Calculated properties

SrMnO(BO3) (Pnma)
functional: r²SCAN+U+rVV10
volume: 11.5 Å³ per atom

potassium tetrafluoromanganate(III) (KMnF4) (C2/m, #12)
functional: r²SCAN+U+rVV10
volume: 14.6 Å³ per atom
lab value: KMnF4 (P21/c): volume = 14.23 Å³/atom (diffraction)

Cd3 Ga1 Sb3 (P212121, #19)
functional: r²SCAN+rVV10
volume: 29.6 Å³ per atom

CuCr3VS6 (R3)
functional: r2SCAN
volume: 16.2 Å³ per atom

rhodium monohydride (RhH) (Fm-3m, #225)
functional: r2SCAN
volume: 8.1 Å³ per atom

RuO2 (P42/mnm), no spin
functional: r2SCAN
volume: 10.4 Å³ per atom
lab value: RuO2 (P42/mnm): volume = 10.45 Å³/atom (diffraction)

normal spinel magnesium orthostannate
functional: r2SCAN
volume: 11.2 Å³ per atom

Ba1 La1 O6 Tl1 W1 (F-43m, #216)
functional: r2SCAN
volume: 16.0 Å³ per atom

Cs2 Pb1 Sn1 (C2/c, #15)
functional: r2SCAN
volume: 50.3 Å³ per atom

I2 N2 Nb1 Y1 (P21/m, #11)
functional: r²SCAN+D4
volume: 25.4 Å³ per atom

CsInO2 (I-42d)
functional: r²SCAN+rVV10
volume: 20.5 Å³ per atom

Ni2ZrSi (P63/mmc)
functional: PBE
volume: 14.0 Å³ per atom

Cl2 Cs1 Ge1 I1 (Cm, #8)
functional: HSE06
volume: 40.5 Å³ per atom

H3 I1 Si1 (P21/c, #14)
functional: r²SCAN+D4
volume: 19.6 Å³ per atom
lab value: volume = 19.59 Å³/atom (diffraction)

Co2 Mn1 Ta1 (Fm-3m, #225)
functional: r2SCAN
volume: 13.2 Å³ per atom

La2GaSn2 (Pmc21)
functional: r2SCAN
volume: 29.3 Å³ per atom